GGA-PBEsol predicts that Sc2ZrAs2Se2 (#47) (biaxially strained by +4.5% in the (010) plane) has a lattice constant a of 5.576 Å, a lattice constant b of 5.294 Å, a lattice constant c of 5.607 Å, a density of 4.906 g/cm³, a mean distance to the nearest neighbour of 2.667 Å and a shortest distance from Se to its first shell of neighbours of 2.647 Å.

r²SCAN+D3(BJ) gives NbPtTe4 (#10) (at 1.5 GPa) a lattice constant a of 5.849 Å, a lattice constant b of 3.847 Å, a lattice constant c of 6.950 Å, a density of 8.478 g/cm³, a mean distance to the nearest neighbour of 2.720 Å and a shortest distance from Te to its first shell of neighbours of 2.679 Å.

GGA-PBEsol predicts that Ca3P2 (P-3m1) (+2% uniaxial strain along [11-20]) has a lattice constant a of 4.759 Å, a lattice constant c of 6.345 Å, a density of 2.416 g/cm³, a mean distance to the nearest neighbour of 2.870 Å, a shortest distance from Ca to its first shell of neighbours of 2.823 Å and a longest distance from Ca to its first shell of neighbours of 3.428 Å. As measured, unstrained Ca3P2 (trigonal, R3m) has a density of 2.51 g/cm³.

GGA-PBE predicts that PbHfO2S (#123) (at 3 GPa) has a lattice constant a of 4.104 Å, a lattice constant c of 5.125 Å, a density of 8.652 g/cm³, a mean distance to the nearest neighbour of 2.324 Å, a shortest distance from Hf to its first shell of neighbours of 2.052 Å and a longest distance from Hf to its first shell of neighbours of 2.052 Å.

GGA-PBE predicts that SnSi9 (R3m) has a lattice constant a of 3.944 Å, a lattice constant c of 48.54 Å, a density of 2.831 g/cm³ and a mean distance to the nearest neighbour of 2.384 Å.

GGA-PBEsol gives a two-dimensional (2D) nanosheet of TiVSe2Te2 a lattice constant a of 3.504 Å, a lattice constant b of 6.049 Å, a mean distance to the nearest neighbour of 2.557 Å, a height between the outermost atoms of 3.320 Å, a shortest distance from Ti to its first shell of neighbours of 2.488 Å and a longest distance from Ti to its first shell of neighbours of 2.766 Å.

GGA-PBEsol predicts that Ca2Mg2HfScGe4 (#38) has a lattice constant a of 4.096 Å, a lattice constant b of 10.25 Å, a lattice constant c of 9.793 Å, a density of 5.192 g/cm³, a mean distance to the nearest neighbour of 2.713 Å and a shortest distance from Ge to its first shell of neighbours of 2.448 Å.

r²SCAN gives beta-Mn2V2O7 (C2/m) (remark: doubtful) a lattice constant a of 6.392 Å and a longest distance from Mn to its first shell of neighbours of 2.194 Å. In experiments on Mn2V2O7 (C2/m), a = 6.713, b = 8.725, c = 4.969 Å (beta, monoclinic, diffraction, on the paper's own axes).

GGA-PBEsol predicts that Zr2CN (R-3m) has a lattice constant a of 3.262 Å, a lattice constant c of 15.99 Å, a density of 7.047 g/cm³ and a mean distance to the nearest neighbour of 2.304 Å.

PBE+U gives Rb6FeO4 (P63mc) a lattice constant a of 9.888 Å and a lattice constant c of 6.760 Å.

GGA-PBEsol predicts that Mg2ZnO3 (#164) (uniaxial strain ∥ [0001]: -1.5%) has a lattice constant a of 3.006 Å, a lattice constant c of 7.199 Å, a density of 4.774 g/cm³, a mean distance to the nearest neighbour of 2.101 Å, a shortest distance from O to its first shell of neighbours of 2.091 Å and a longest distance from O to its first shell of neighbours of 2.131 Å.

GGA-PBEsol gives ordered Sn0.25Ge0.625Si0.125 (#156) (biaxially strained by -1.6% in the (0001) plane) a lattice constant a of 4.075 Å, a lattice constant c of 13.72 Å, a density of 5.290 g/cm³, a mean distance to the nearest neighbour of 2.478 Å, a shortest distance from Ge to its first shell of neighbours of 2.418 Å and a longest distance from Ge to its first shell of neighbours of 2.645 Å.

PBE+U predicts that Sr5Ni2Cr3O14 (C2/m) has a lattice constant a of 9.638 Å, a lattice constant b of 5.661 Å, a lattice constant c of 11.74 Å and a β of the conventional cell of 91.80 °.

GGA-PBEsol gives TiTaW2Co12 (Amm2) (-0.75% biaxial strain in the (001) plane) a lattice constant a of 4.986 Å, a lattice constant b of 7.047 Å, a lattice constant c of 10.09 Å, a density of 12.21 g/cm³, a mean distance to the nearest neighbour of 2.479 Å and a shortest distance from Ti to its first shell of neighbours of 2.484 Å.

r²SCAN+D3(BJ) gives ordered MoS0.5Se1.5 (#164) (biaxially strained by -1.5% in the (0001) plane) a lattice constant a of 3.216 Å, a lattice constant c of 25.86 Å, a density of 6.606 g/cm³, a mean distance to the nearest neighbour of 2.475 Å, a shortest distance from Mo to its first shell of neighbours of 2.404 Å and a longest distance from Mo to its first shell of neighbours of 2.516 Å.

GGA-PBEsol gives DyNbS4 (I-4m2) (at 2 GPa) a lattice constant a of 4.989 Å, a lattice constant c of 10.78 Å, a density of 4.748 g/cm³, a mean distance to the nearest neighbour of 2.445 Å, a shortest distance from Dy to its first shell of neighbours of 2.513 Å and a longest distance from Dy to its first shell of neighbours of 2.675 Å.

DFT-LDA gives Co4GeSi3 (R3) (at 8 GPa) a lattice constant a of 6.152 Å, a lattice constant c of 7.582 Å, a density of 7.871 g/cm³, a mean distance to the nearest neighbour of 2.281 Å, a shortest distance from Co to its first shell of neighbours of 2.271 Å and a longest distance from Co to its first shell of neighbours of 2.712 Å.

GGA-PBEsol predicts that NaYAsBr (P4/mmm) has a lattice constant a of 4.044 Å, a lattice constant c of 5.974 Å, a density of 4.534 g/cm³, a mean distance to the nearest neighbour of 2.859 Å, a shortest distance from Na to its first shell of neighbours of 2.859 Å and a longest distance from Na to its first shell of neighbours of 2.987 Å.

PBE+D3(BJ) gives In6Te2Se3S (#8) (biaxially strained by -1.5% in the (010) plane) a lattice constant a of 16.91 Å, a lattice constant b of 4.143 Å, a lattice constant c of 12.41 Å, a density of 5.544 g/cm³, a mean distance to the nearest neighbour of 2.657 Å and a shortest distance from S to its first shell of neighbours of 2.535 Å.

r²SCAN predicts that ordered Zr0.75Hf0.25O2 (#25) (uniaxial strain ∥ [001]: +1%) has a lattice constant a of 3.590 Å, a lattice constant b of 7.176 Å, a lattice constant c of 5.265 Å, a density of 7.104 g/cm³, a mean distance to the nearest neighbour of 2.064 Å and a shortest distance from O to its first shell of neighbours of 2.054 Å.

GGA-PBEsol gives GaAl5Sb3As3 (#6) (uniaxial strain ∥ [001]: +1.5%) a lattice constant a of 7.226 Å, a lattice constant b of 4.176 Å, a lattice constant c of 10.40 Å, a density of 4.203 g/cm³, a mean distance to the nearest neighbour of 2.535 Å and a shortest distance from Ga to its first shell of neighbours of 2.510 Å.

GGA-PBEsol predicts that ordered W0.5Mo0.5N (#164) has a lattice constant a of 2.832 Å, a lattice constant c of 5.696 Å, a density of 12.92 g/cm³, a mean distance to the nearest neighbour of 2.166 Å, a shortest distance from N to its first shell of neighbours of 2.164 Å and a longest distance from N to its first shell of neighbours of 2.172 Å.

PBE+U gives Fe3AlB6O15 (#146) a lattice constant a of 12.09 Å and a lattice constant c of 6.626 Å.

GGA-PBEsol predicts that MnFe (#123) (uniaxial strain ∥ [001]: +0.8%) (remark: doubtful) has a lattice constant a of 2.416 Å, a lattice constant c of 3.461 Å, a density of 9.103 g/cm³, a mean distance to the nearest neighbour of 2.416 Å, a shortest distance from Fe to its first shell of neighbours of 2.416 Å and a longest distance from Fe to its first shell of neighbours of 2.432 Å.